DFT results

W$_2$AlN (P6$_3$/mmc), neutral W vacancy (VW), 32-atom supercell, referenced to the pure elements; PBEsol; E$_f$: 0.20 eV
Si$_9$C (R3m); PBE; D(E) averaged from about 0.4 eV below to about 0.4 eV above E$_F$: 0.062 states/eV per atom
SnGe5Si2 (P3m1), Tl substituting for Sn, 1 in 4; vdW-DF-cx; D(E) averaged from about 0.4 eV below to about 0.4 eV above E$_F$: 0.096 states/eV per atom
YGa$_2$, (11$\bar{2}$0)-oriented film, approximately 8 Å thick, with Si on the outermost Ga sites; optB88-vdW; work function Φ: 4.29 eV
B2 TiOs (Pm$\bar{3}$m), neutral Ti vacancy (VTi), Os-rich limit, 32-atom supercell; PET-MAD-S 1.6 (machine-learned potential); E$_f$: 3.11 eV
Cd4ZnSe3S2 (Cm); PW91; average volume per atom: 27.2 Å3/atom
SnGe (P63mc), (10-10) surface, 7.5 Å film, hydrogen-capped; PBE+D3; electron affinity: 3.58 eV
MgHf (R-3m), neutral Mg vacancy, 32-atom cell; PBEsol; D(E) averaged from about 0.4 eV below to about 0.4 eV above E$_F$: 0.826 states/eV per atom
TiSi (Cmmm); PBE; cell length a: 3.648 Å; b-axis lattice constant: 4.194 Å; cell length c: 3.819 Å
Al$_2$SiO$_5$ (Cmcm); PBEsol; calculated band gap: 5.60 eV; vs experiment: Al2SiO5 (Pnma): band gap = 9.1 eV (single crystal, XPS valence edge plus core-level electron energy loss onset)
(100) BaAl$_4$ surface (I4/mmm), 13.6 Å slab; PBEsol; average nearest-neighbor distance: 2.830 Å; vertical distance between the film's topmost and bottommost nuclei: 11.51 Å; minimum interatomic distance: 2.635 Å
SnSi$_5$Ge$_6$ (Pm); PBE; E$_f$: 0.06 eV/atom
ThIrCd (P$\bar{6}$2m); r2SCAN; E$_f$: -0.67 eV/atom
Co2PdNi2 (I4mm), (110) surface, 5.3 Å film; r2SCAN; work function Φ: 4.78 eV
BiSbSeTe2 (R3m), sheet, 2 layers; HSEsol (remark: doubtful); electron affinity: 4.42 eV
TaWMoRu (F$\bar{4}$3m), Pt-for-Ru substitution (PtRu), 1/8 substitution; PBEsol; cell length a: 6.278 Å; ⟨d⟩ from the doped site to its 8 NNs: 2.768 Å; lattice volume change on a per-atom basis: 0.421 %